Computed values

According to HSE06@PBE, ordered HfS₁.₅Se₀.₅ (space group No. 164) has a calculated band gap of 1.29 eV.
At the LAK level, the scandium bismuth iron oxide ScBi₂FeO₆ (space group No. 146) (under biaxial strain of +2.25% in the (0001) plane, other dimensions fixed) (remark: not the ground state) shows a calculated band gap of 2.21 eV.
According to rev-vdW-DF2, 2H-WTe₂ has a calculated band gap of 0.84 eV. Experimentally, WTe2 (1T') has a band gap of 0.06 eV (monolayer, film, epitaxial, approximate, spin-orbit gap, STS and ARPES).
At the SCAN level, ordered HfSn₀.₅Ge₀.₅O₄ (space group No. 65) (under biaxial strain of +1% in the (001) plane, other dimensions fixed) shows a calculated band gap of 2.42 eV.
According to HSE06@PBE, Hf₄SO₇ (space group No. 1) (uniaxial [010] strain of -2%) has a calculated band gap of 4.75 eV.
At the optB88-vdW level, Ba₄Y₂ScGaSe₁₀ (space group No. 8) shows a calculated band gap of 1.19 eV.
At the PBE+SOC level, the Cu-Sn compound CuSn₄ (space group No. 68) (uniaxial [010] strain of -1%) shows a calculated band gap of 0.00 eV.
According to revPBE, In2AlGaO6 (space group R3) (-3% biaxial strain in the (0001) plane) has a calculated band gap of 2.31 eV.
At the DFT-r2SCAN level, ordered Zr₀.₅Ti₀.₅N (space group No. 187) (under biaxial strain of +0.75% in the (0001) plane) shows a calculated band gap of 0.00 eV.
At the DFT-HSE06 level, the magnesium zirconium titanium oxide MgZrTiO₅ (space group No. 38) (+3% shear deformation between [100] and [010]) shows a calculated band gap of 4.72 eV.
At the DFT-HSE06 level, Sn₃SeTe₂ (space group No. 12) (uniaxial [010] strain of +1.6%) shows a calculated band gap of 0.00 eV.
According to DFT-PBE, Ti₂CSi (space group No. 59) (at 12 GPa) has a calculated band gap of 0.00 eV.
According to DFT-PBEsol, ordered Cd₀.₅Hg₀.₅S (space group No. 156) (uniaxial [0001] strain of -2%) has a calculated band gap of 0.18 eV.
At the DFT (LDA) level, Mn6In2CN (space group P4/mmm) shows a calculated band gap of 0.00 eV.
According to DFT-r2SCAN, Al4PSb2As (space group Pmm2) (at 8 GPa) has a calculated band gap of 0.85 eV.
According to DFT-r2SCAN, wurtzite GaP has a calculated band gap of 1.75 eV. In experiments on GaP (wurtzite, P63mc), the band gap is 2.13 eV (nanostructure, 4 K).